C6H12O6 (P-1): theory against experiment

### Volume
| source | value | notes |
|---|---|---|
| measured | 7.89 Å³/atom | 180 K, diffraction |
| r²SCAN+rVV10 | 7.51 Å³/atom | calculated |